## YPd3Ge in P4mm
DFT-PBE results
bulk modulus B: 97 GPa

## PtCuAl in Fmmm
MACE-MPA-0 (machine-learned potential) results
remark: without LO-TO splitting
maximum zone-center phonon frequency (no LO-TO splitting): 347 cm-1

## HfZr3O8 in P-4m2, -4.5% biaxial strain in the (001) plane
DFT-PBE results
remark: doubtful
directionally averaged hole effective mass (harmonic mean): 1.181 m₀

## rock-salt LaAs in Fm-3m
DFT-PBEsol results
average volume per atom: 29 Å^3/atom
measured: volume 29.09 Å³/atom (diffraction)

## α-Ga2O3 in R-3c, at 6 GPa
DFT-PBE results
average volume per atom: 10 Å^3/atom
measured: Ga2O3 (C2/m) at ambient pressure: volume 10.44 Å³/atom (273 K, diffraction)

## Na3AuO in Pm-3m
SevenNet-0 (machine-learned potential) results
speed of sound (longitudinal, polycrystalline): 3.557 km/s
polycrystalline shear wave velocity: 2.055 km/s
Θ_D (elastic): 250.4 K

## FePtSb in P-62m
DFT-PBE results
calculated bandgap: 0.0 eV

## Li2SeO in P-6m2
SevenNet-0 (machine-learned potential) results
remark: doubtful: it relaxed to a cell whose proportions differ from the given one's by over 8%
bulk modulus B: 48 GPa